DFT results

trigonal TiSc (space group P-3m1), 2 + 2 superlattice | DFT (r2SCAN) (remark: doubtful) | atomic volume 21 Å^3/atom
monoclinic Na2H2ClF3 (space group Pm) | DFT (PBEsol) | atomic volume 14 Å^3/atom
tetragonal NbFr2SeCl5 (space group I4mm), +1.5% uniaxial strain along [001] | DFT (r2SCAN) | atomic volume 34 Å^3/atom
monoclinic Zn2BeHgS2Se2 (space group P2) | DFT (PBEsol) | atomic volume 21 Å^3/atom
Nb3CoAl3Si2 (space group P-62m) | WC | atomic volume 15 Å^3/atom
PtNi2Ga (space group P4/mmm) | hybrid DFT (HSE06) | atomic volume 13 Å^3/atom
hexagonal Al2Ge (space group P63/mmc) | r2SCAN+D3(BJ) | atomic volume 22 Å^3/atom
tetragonal Ca2LiSbO (space group P4/mmm) | r2SCAN+D3(BJ) | atomic volume 19 Å^3/atom
Hg4MgS4Se (space group R3m) | mBEEF | atomic volume 26 Å^3/atom
tetragonal Ga2ZnMgBa (space group I-4m2), +1% uniaxial strain along [110] | MACE-MPA-0 (machine-learned potential) | atomic volume 25 Å^3/atom
BaCaZn2Pb2 (space group P-3m1) | DFT (r2SCAN) | atomic volume 29 Å^3/atom
tetragonal ZrSiO4 (space group I-4m2) | rigid-ion Morse (force field) | atomic volume 24 Å^3/atom; vs expt.: ZrSiO4 (I41/amd): volume 10.91 Å³/atom (diffraction)
trigonal ordered Sn0.6Ge0.4Te2 (space group P-3m1) | rVV10 | atomic volume 32 Å^3/atom
orthorhombic ordered LuSBr0.5I0.5 (space group Pmm2) | PET-OMat-S+D3(BJ) (machine-learned potential) | atomic volume 29 Å^3/atom
monoclinic GaAl3In2As4P2 (space group Cm) | hybrid DFT (HSE06) | atomic volume 24 Å^3/atom
rhombohedral V2Mg3O8 (space group R-3m) | DFT (PBEsol) | atomic volume 11 Å^3/atom
SnGeSi (space group P3m1) | DFT (LDA) | atomic volume 25 Å^3/atom
monoclinic Li2GeI4 (space group C2/m) | SCAN | atomic volume 32 Å^3/atom
Cd3Zn2Te5 (space group R3m), -1.5% uniaxial strain along [11-20] | hybrid DFT (HSE06) | atomic volume 33 Å^3/atom
trigonal Zn2BeSeTe2 (space group P3m1) | PBEsol+D3 | atomic volume 23 Å^3/atom
Ti2Ni3 (space group C2/m) | DFT (PBEsol) | atomic volume 12 Å^3/atom
orthorhombic CuSr2O3 (space group Immm), +1% biaxial strain in the (010) plane | DFT (PBEsol) | atomic volume 14 Å^3/atom; vs expt.: unstrained CuSr2O3 (Immm): volume 14.54 Å³/atom (diffraction)
HgTe (space group F-43m) | PET-MAD-S 1.6+D3(BJ) (machine-learned potential) | atomic volume 35 Å^3/atom; vs expt.: volume 33.50 Å³/atom (diffraction)
orthorhombic Al4CuPtRu2 (space group C222) | r2SCAN+SOC | atomic volume 14 Å^3/atom